Calculated properties

When TiSiO$_{4}$ (space group Cmmm, orthorhombic) (ε = -2.25% along [100], all other strain components zero) is calculated with DFT-PBEsol, the calculated E$_{gap}$ is 0.9 eV.
We ran MACE-MPA-0+D3(BJ) (machine-learned potential) on Al$_{4}$TeSe$_{2}$S (space group P31m, trigonal) and found that its arithmetic mean of the Voigt and Reuss shear moduli is 16.17 GPa, its Hill-averaged Young's modulus is 41.24 GPa, its maximum phonon frequency at Γ (simulation cell) is 420.7 cm-1 and its total-energy difference E − E(ordered P3m1) is -27.04 meV/atom.
When AlIn$_{3}$N$_{2}$Sb$_{2}$ (space group Cmm2, orthorhombic) (at 3 gigapascals) is calculated with DFT (r2SCAN), the volume is 21 Å³/atom.
When In$_{2}$SeS (space group P$\bar{6}$m2, hexagonal) is calculated with PBE+D3(BJ), the volume is 28 Å³/atom.
We ran DFT (LDA) on vaesite (NiS$_{2}$) ((001) in-plane biaxial strain of +2%, no out-of-plane cell relaxation) and found that its DOS near E$_{F}$ (about ±0.4 eV) is 0.698 states/eV per atom, its strain energy E$_{s}$ is 9.803 meV/atom and its mean in-plane stress σ$_{∥}$ (positive = tensile) is 5.362 GPa.
When GeSi$_{3}$ (space group P3m1, trigonal) (+0.8% strain applied along the [0001] axis) is calculated with Tersoff (force field) (remark: without LO-TO splitting), the highest optical phonon frequency at Γ is 515 cm-1. As measured, Si0.75Ge0.25 (diamond-type random alloy, Fd-3m) has a highest zone-centre phonon of 502 cm⁻¹ (film, 300 K, Raman scattering).
When SrSi$_{2}$ (space group R$\bar{3}$m, rhombohedral) is calculated with MACE-MPA-0 (machine-learned potential), the arithmetic mean of the Voigt and Reuss shear moduli is 37.43 GPa, the Hill-averaged Young's modulus is 93.85 GPa, the C$_{11}$ is 119.7 GPa, the C$_{12}$ is 45.15 GPa, the C$_{13}$ is 35.83 GPa and the C$_{33}$ is 101.8 GPa.
When GeBi$_{3}$SbTe$_{7}$ (space group P3m1, trigonal) is calculated with optB88-vdW, the CBM effective mass is 0.11 m_0.